Computed values

1. Cd3Hg2Te5 in I-4m2, (1 0 0) slab, 6.9 Å film: PBEsol ionization potential 5.05 eV
2. AlGa2N3 in Fmm2, free-standing 2D crystal, 3 layers: PBEsol0 theoretical VBM–CBM gap 4.05 eV [observed: AlGa2N3 (alloy, P63mc): band gap = 4.09 eV (film, photoluminescence peak)]
3. WGeSn in C2/m, (1 0 0) slab, 17.3 Å film: PBE DOS within ~0.2 eV of E_F 0.572 states/eV per atom
4. TiCrC2 in R-3m: PET-OMat-S (machine-learned potential) cell volume per atom 9.3 Å³/atom
5. Cd8S4Te3Se in P3m1: PBE cell volume per atom 30.2 Å³/atom
6. NbSnS2Se2 in Cm, free-standing 2D crystal, 2 layers: rev-vdW-DF2 electron work function 5.88 eV
7. Pt2Si in Pnma, (010) surface, 7.3 Å film: PBEsol electron work function 4.95 eV [observed: Pt2Si (I4/mmm): work function = 5.6 eV (approximate mid-value of reported values)]
8. Nb2CN in P4/mmm: WC (remark: doubtful: it includes the strain energy of another functional's geometry) formation energy referenced to the Fm-3m phases of NbC and NbN -6.868 meV per atom